Calculated properties

At the HSE12 level, Cu3Nb2O8 in P-1, no. 2 (remark: not the ground state; doubtful) shows a calculated widest gap in the density of states around EF of 3.833 eV. As measured, Cu3Nb2O8 (P-1) has a band gap of 2.5 eV (film, 145 nm, 295 K, UV-vis absorption edge).

At the PET-MAD-S 1.6 (machine-learned potential) level, Ba2SrCu3As3 in R32, no. 155 shows a cell volume per atom of 24.4 Å^3/atom.